Calculations on a B-on-Si substitution (next to 4 Sn) in Sn₅GeSi₄ (Cm) (site fraction 1/12) with HSE06 yield a computed width of the largest electronic gap close to EF of 0.805 eV and a computed E_gap (HOMO-LUMO) of 0.000 eV. With PBE0, we obtain for a Tl-on-In substitution (site 1 of 2) in BaIn₂O₄ (P2₁/m) (site fraction 1/8) a computed width of the largest electronic gap close to EF of 3.961 eV and a computed E_gap (HOMO-LUMO) of 3.961 eV. Experimentally, undoped BaIn2O4 (monoclinic, P21/c) has a band gap of 2.8 eV (powder, diffuse reflectance). With DD-PBE0, we obtain for In substituting for Sn in Ca2SnO4 (Imma) (1 in 4) a computed width of the largest electronic gap close to EF of 3.349 eV, a computed E_gap (HOMO-LUMO) of 1.210 eV, a total magnetic moment per cell of 1 μ_B and a maximum local spin moment of 0.322 μ_B. Experiment gives undoped Ca2SnO4 (Pbam) a band gap of 5.05 eV. With PBEsol, we obtain for a Sn-on-Al substitution (site 1 of 2) in GaAl₃P₄ (Pmm2) (site fraction 1/12) a computed width of the largest electronic gap close to EF of 1.421 eV and a computed E_gap (HOMO-LUMO) of 0.000 eV. With evGW0@r²SCAN, we obtain for stannite-type Cu₂ZnSnS₄ a computed width of the largest electronic gap close to EF of 0.518 eV and a computed E_gap (HOMO-LUMO) of 0.518 eV. Calculations on a Sc-on-Sr substitution in distorted perovskite SrHfS₃ (site fraction 1/8) with PBEsol yield a computed width of the largest electronic gap close to EF of 1.411 eV and a computed E_gap (HOMO-LUMO) of 0.000 eV. Calculations on an As-on-Se substitution in Ga₂Se₂Te (I4₁md) (site fraction 1/12) with BEEF-vdW yield a computed width of the largest electronic gap close to EF of 1.415 eV and a computed E_gap (HOMO-LUMO) of 0.000 eV. Calculations on AgBC4N4 (P-43m) with r²SCAN+rVV10 yield a computed width of the largest electronic gap close to EF of 4.603 eV and a computed E_gap (HOMO-LUMO) of 4.603 eV. With HISS, we obtain for MgCoCuO4 (Imma) a computed width of the largest electronic gap close to EF of 2.371 eV, a computed E_gap (HOMO-LUMO) of 2.371 eV and a maximum local spin moment of 1.139 μ_B. With HSE06, we obtain for HgZnC4N4S4 (P1) a computed width of the largest electronic gap close to EF of 3.674 eV and a computed E_gap (HOMO-LUMO) of 3.674 eV. Calculations on Sc₂Br₂Cl (C2/m) with r²SCAN+D3(BJ) yield a computed width of the largest electronic gap close to EF of 0.726 eV and a computed E_gap (HOMO-LUMO) of 0.726 eV. With BEEF-vdW, we obtain for Ge substituting for Al (site 5 of 8) in Al8As7Sb (Cm) (1 in 16) a computed width of the largest electronic gap close to EF of 0.650 eV and a computed E_gap (HOMO-LUMO) of 0.000 eV.